DFT results

| Compound | Space group | Case | Method | Remark | Average volume per atom [Å^3/atom] | experiment |
|---|---|---|---|---|---|---|
| Sr4SbBiO | I4mm | - | mBEEF | - | 31.9 | - |
| Ti6IrBi | No. 200 | (001) plane strained biaxially by +0.5% | DFT-r2SCAN | - | 17.0 | - |
| Rh | No. 139 | - | DFT (LDA) | - | 13.6 | Rh (Fm-3m): volume 13.75 Å³/atom (diffraction) |
| ordered Ge0.5Si2.5N4 | No. 216 | pressurized to 4 GPa | DFT-r2SCAN | - | 8.4 | - |
| RhNi2Mg3 | No. 123 | - | MS-B86bl | - | 14.4 | - |
| Pt2Au3 | No. 166 | (0001) plane strained biaxially by +1% | DFT-r2SCAN | - | 16.6 | - |
| Pb3Sn2SeTe4 | No. 166 | (11-20) plane strained biaxially by +0.8% | DFT-r2SCAN | - | 33.1 | - |
| wolframite NiWO4 | - | (010) plane strained biaxially by +1.5% | r2SCAN+rVV10 | not the ground state | 10.7 | unstrained NiWO4 (P2/c): volume 10.65 Å³/atom (diffraction) |
| K2BrCl | P-6m2 | - | PET-OMAD-S+D3(BJ) (machine-learned potential) | - | 38.6 | - |
| beta-GaTe | - | uniaxial [1-100] strain of +1.2% | rVV10 | - | 31.9 | unstrained GaTe (C2/m): volume 29.94 Å³/atom (diffraction) |
| A15 Fe | Pm-3n | - | DFT-PBEsol | - | 10.9 | Fe (Im-3m): volume 11.77 Å³/atom (300 K, diffraction) |
| Sc2Ag3 | I4/mmm | at 7.5 GPa | DFT-PBEsol | - | 17.4 | - |
| WRu3Cu2 | No. 123 | - | DFT-r2SCAN | - | 13.4 | - |
| Y3Lu3Ru4In2 | No. 139 | - | DFT-HSE06 | - | 21.3 | - |
| La2AsTe | No. 166 | (11-20) plane strained biaxially by +1% | PET-OMat-S (machine-learned potential) | - | 32.2 | - |
| ZnSnP2 | No. 115 | - | DFT-r2SCAN | - | 22.6 | - |